Calculated properties

Task: estimate the vdW-DF-cx result for CdSe (P42/mnm).
Answer: atomic volume 30 Å³/atom
In experiments on CdSe (P63mc), the volume is 28.05 Å³/atom (diffraction).

Task: estimate the rSCAN result for P_As (next to 6 Os and 3 Zr) in OsZrAs (P31m) (1 in every 9 substituted) (remark: doubtful: the cell's symmetry or starting geometry may have kept it from a lower structure).
Answer: average DOS within approximately ±0.4 eV of the Fermi level 0.465 states/eV per atom

Q: What does r2SCAN+rVV10 give for Pt2SnTiSe8 (P-1)?
A: The average DOS within approximately ±0.4 eV of the Fermi level is 0.224 states/eV per atom.

Q: What does r2SCAN give for S_P (site 1 of 3) in Co12Y2P7 (P-6) (1 in every 14 substituted) (remark: doubtful: the cells may differ in a second way, such as a distortion that only some of them made, so their differences needn't come from the stated change)?
A: The average DOS within approximately ±0.4 eV of the Fermi level is 0.471 states/eV per atom, the spin polarization near the Fermi level is 18.81 %, the cell spin magnetic moment is 13.09 Bohr magnetons and the largest atomic spin magnetic moment is 1.300 Bohr magnetons.

Q: What does PBEsol give for a (110)-oriented surface of AlInSe2 (P-1) (slab thickness = 14.1 Å)?
A: The E_surf is 0.4 J/m².

Task: estimate the PBEsol result for P substituting for Si in a sheet of InSiTe3 (1 in 6).
Answer: electron work function 4.4 eV

Q: What does LDA give for Hg4MgSeTe4 (Imm2) (remark: doubtful: it includes the strain energy of another functional's geometry)?
A: The formation energy from the elements is -0.3 eV per atom.

Task: estimate the WC result for Sb substituting for Ta in a sheet of TaW2S4Se2 (1 in 5) (remark: doubtful).
Answer: electron work function 5.1 eV

Q: What does r2SCAN+SOC give for a (100)-oriented surface of Rh3GeBi2 (Cmc21) (slab thickness = 17.4 Å)?
A: The average DOS within approximately ±0.2 eV of the Fermi level is 0.579 states/eV per atom.

Q: What does r2SCAN give for ZnHg2Cd2S5 (I-4m2)?
A: The me* is 0.11 mₑ.

Q: What does r2SCAN give for BiSc2Se (R-3m)?
A: The a-axis lattice constant is 4.025 Å and the lattice parameter c is 20.14 Å.

Task: estimate the TM result for Fe_Zr in reidite (ZrSiO4) (1 in every 8 substituted) (remark: doubtful: the moment doesn't fit the electron count, so bands are partly filled on this k-mesh).
Answer: cell spin magnetic moment 4.444 Bohr magnetons and largest atomic spin magnetic moment 3.998 Bohr magnetons

Q: What does MACE-MPA-0+D3(BJ) (machine-learned potential) give for V_Hg[0] (site 2 of 2) in Zn4Hg2S5Se (P3m1) (relative to the pure elements, supercell of 36 atoms)?
A: The energy of formation is 2.0 eV.

Q: What does HSE06 give for a (010)-oriented surface of BiScS2 (C2/c) (slab thickness = 9.1 Å) (remark: doubtful: it includes the strain energy of another functional's geometry)?
A: The E_surf is 0.6 J/m².

Task: estimate the r2SCAN-L result for V_Cr[0] in 2H-CrS2 (supercell size: 24 atoms).
Answer: cell spin magnetic moment 3.996 Bohr magnetons and largest atomic spin magnetic moment 1.730 Bohr magnetons

Q: What does r2SCAN give for Th_i[0] in SnThRb2S4 (P2/m) (relative to the pure elements, supercell of 32 atoms)?
A: The energy of formation is -1.0 eV.